Simulation summary

[PBE+D3(BJ)] GaBNAs [P-6m2]: elastic constant C13 = 3.80 GPa, elastic constant C33 = 32.68 GPa, elastic constant C44 = 6.63 GPa, Poisson's ratio (Hill) = 0.260
[GFN1-xTB (tight binding)] ordered W0.5Mo0.5SSe [P-6m2] (remark: doubtful: it relaxed to a cell whose proportions differ from the given one's by over 8%): elastic constant C13 = 10.69 GPa, elastic constant C33 = 90.31 GPa, elastic constant C44 = 12.07 GPa
[PBE] chalcopyrite ZnGeP2: elastic constant C13 = 52.10 GPa, elastic constant C33 = 119.4 GPa, elastic constant C44 = 62.70 GPa, Poisson's ratio (Hill) = 0.230, vL (polycrystal) = 5.871 km s⁻¹, aggregate shear-wave velocity VS = 3.476 km s⁻¹
[LDA] wurtzite MgO: elastic constant C13 = 97.87 GPa, elastic constant C33 = 127.6 GPa, elastic constant C44 = 62.48 GPa, Poisson's ratio (Hill) = 0.328, vL (polycrystal) = 8.023 km s⁻¹, aggregate shear-wave velocity VS = 4.056 km s⁻¹ [experiment: MgO (Fm-3m): Poisson's ratio 0.185 (isotropic average of measured elastic constants), transverse speed of sound 5.9974 km/s; MgO (rock salt, Fm-3m): longitudinal speed of sound 9.708 km/s (298 K, Hill average of single-crystal elastic constants, ultrasonic pulse)]
[r2SCAN] Ga2BP3 [P3m1]: elastic constant C13 = 51.27 GPa, elastic constant C33 = 250.3 GPa, elastic constant C44 = 61.87 GPa, Poisson's ratio (Hill) = 0.236, HV (empirical estimate) = 10.10 GPa, vL (polycrystal) = 7.118 km s⁻¹
[PBEsol] WSi [P-6m2]: elastic constant C13 = 206.9 GPa, elastic constant C33 = 425.4 GPa, elastic constant C44 = 210.5 GPa, Poisson's ratio (Hill) = 0.283, vL (polycrystal) = 5.701 km s⁻¹, aggregate shear-wave velocity VS = 3.136 km s⁻¹
[PBE] CaPbS2 [P4/mmm]: elastic constant C13 = 20.41 GPa, elastic constant C33 = 125.2 GPa, elastic constant C44 = 21.96 GPa, Poisson's ratio (Hill) = 0.255, vL (polycrystal) = 4.384 km s⁻¹, aggregate shear-wave velocity VS = 2.515 km s⁻¹
[PBE+D3(BJ)] ordered CaBr0.5I1.5 [P3m1]: elastic constant C13 = 7.81 GPa, elastic constant C33 = 18.85 GPa, elastic constant C44 = 5.45 GPa, Poisson's ratio (Hill) = 0.271
[PBEsol] TaVC2 [P4/mmm]: elastic constant C13 = 119.1 GPa, elastic constant C33 = 745.2 GPa, elastic constant C44 = 187.1 GPa, Poisson's ratio (Hill) = 0.218, vL (polycrystal) = 7.721 km s⁻¹, aggregate shear-wave velocity VS = 4.634 km s⁻¹
[PBE+D3] CsPbClBr2 [P4/mmm]: elastic constant C13 = 9.82 GPa, elastic constant C33 = 61.57 GPa, elastic constant C44 = 7.06 GPa
[vdW-DF-cx] Al2AsSb [P-4m2]: elastic constant C13 = 44.00 GPa, elastic constant C33 = 88.59 GPa, elastic constant C44 = 41.24 GPa, Poisson's ratio (Hill) = 0.268, HV (empirical estimate) = 4.905 GPa, vL (polycrystal) = 5.108 km s⁻¹
[PBE] D022 TiAl3 [I4/mmm]: elastic constant C13 = 45.87 GPa, elastic constant C33 = 214.8 GPa, elastic constant C44 = 91.74 GPa, Poisson's ratio (Hill) = 0.177, vL (polycrystal) = 8.133 km s⁻¹, aggregate shear-wave velocity VS = 5.093 km s⁻¹ [experiment: C13 45.5 GPa (tetragonal, single crystal), C33 217.5 GPa (tetragonal, single crystal), C44 92 GPa (tetragonal, single crystal), Poisson's ratio 0.196 (ultrasonic pulse echo)]
[WC] Y2GaN3 [I4/mmm]: elastic constant C13 = 106.2 GPa, elastic constant C33 = 293.6 GPa, elastic constant C44 = 105.3 GPa, Poisson's ratio (Hill) = 0.229, vL (polycrystal) = 7.074 km s⁻¹, aggregate shear-wave velocity VS = 4.194 km s⁻¹
[PBE+D3(BJ)] MoSeTe [P-6m2]: elastic constant C13 = 14.61 GPa, elastic constant C33 = 67.52 GPa, elastic constant C44 = 26.16 GPa
[PBEsol] Sr2CaGa3Sn3H3 [R3]: elastic constant C13 = 20.31 GPa, elastic constant C33 = 55.06 GPa, elastic constant C44 = 31.56 GPa, Poisson's ratio (Hill) = 0.202, vL (polycrystal) = 4.136 km s⁻¹, aggregate shear-wave velocity VS = 2.529 km s⁻¹
[r2SCAN+D4] BiSbSe3 [R3m]: elastic constant C13 = 17.36 GPa, elastic constant C33 = 32.98 GPa, elastic constant C44 = 16.69 GPa
[PBE+D3(BJ)] InGaSe2 [R3m]: elastic constant C13 = 12.71 GPa, elastic constant C33 = 35.70 GPa, elastic constant C44 = 10.49 GPa
[WC] chalcopyrite MgSnAs2 [I-42d]: elastic constant C13 = 42.50 GPa, elastic constant C33 = 67.20 GPa, elastic constant C44 = 29.54 GPa, Poisson's ratio (Hill) = 0.320, vL (polycrystal) = 4.258 km s⁻¹, aggregate shear-wave velocity VS = 2.192 km s⁻¹
[PBE] MgGeNBi [P3m1]: elastic constant C13 = 28.40 GPa, elastic constant C33 = 60.42 GPa, elastic constant C44 = 2.46 GPa, Poisson's ratio (Hill) = 0.386
[PBE+D3(BJ)] ordered In0.75Ga0.25Se0.75S0.25 [P3m1]: elastic constant C13 = 12.82 GPa, elastic constant C33 = 34.59 GPa, elastic constant C44 = 9.96 GPa
[PBE] PbSiGe2 [R3m]: elastic constant C13 = 27.62 GPa, elastic constant C33 = 91.64 GPa, elastic constant C44 = 25.61 GPa, Poisson's ratio (Hill) = 0.268, vL (polycrystal) = 3.804 km s⁻¹, aggregate shear-wave velocity VS = 2.143 km s⁻¹
[PBE] ordered K0.5Rb0.5H [P4/mmm]: elastic constant C13 = -3.61 GPa, elastic constant C33 = 50.44 GPa, elastic constant C44 = 2.10 GPa, Poisson's ratio (Hill) = 0.264, vL (polycrystal) = 3.233 km s⁻¹, aggregate shear-wave velocity VS = 1.831 km s⁻¹
[PBEsol] Li2Ag [P6/mmm]: elastic constant C13 = 18.67 GPa, elastic constant C33 = 114.0 GPa, elastic constant C44 = 9.42 GPa, Poisson's ratio (Hill) = 0.323, vL (polycrystal) = 3.647 km s⁻¹, aggregate shear-wave velocity VS = 1.864 km s⁻¹
[LDA] ordered AlTe0.5Se0.5 [R3m]: elastic constant C13 = 11.25 GPa, elastic constant C33 = 31.04 GPa, elastic constant C44 = 8.08 GPa, Poisson's ratio (Hill) = 0.256